[DFT-PBEsol] MnSnTa₂O₈ in C2/m, #12: volume = 14 Å3/atom
[DFT-PBEsol] Co5Pd3 in Pm, -1% biaxial strain in the (100) plane: magnetization M = 1.2 μB per atom
[HSE06@PBE] MgGaInO₄ in Imma, #74: calculated band gap E_g = 3.8 eV
[DFT (LDA)] HfSiGeO₆ in P2, #3: ρ_calc = 3.913 g/cm³, average nearest-neighbor distance = 1.685 Å, lattice parameter along the a axis = 5.292 Å, lattice parameter b = 6.069 Å, c lattice constant = 5.578 Å, cell angle beta (conventional cell) = 117.3 °
[GFN1-xTB (tight binding)] Ga₂AlAs₃ in I-4m2, #119: bulk modulus B = 59 GPa
[DFT (r2SCAN)] Mn₂AlB₂ MAB phase in Cmmm, #65: mean density of states in a window of roughly ±0.2 eV centred on E_F = 0.327 states/eV per atom, spin polarization near E_F = 65.30 %, largest atomic spin magnetic moment = 0.547 μB; vs expt.: ordered moment = 0.71 μB (for Mn, 1.6 K, neutron powder diffraction)
[GW (G₀W₀@PBE)] GaAl₃B₂N₆ in P3m1, #156, under 12 GPa pressure: calculated lowest direct band-gap energy E_dir = 5.419 eV
[PBE+D3] 4H-ZnS, initialized in form 1 of P63mc: E_f = -0.9 eV atom⁻¹; vs expt.: ZnS (sphalerite, F-43m): formation enthalpy = -202.9 kJ/mol (298 K)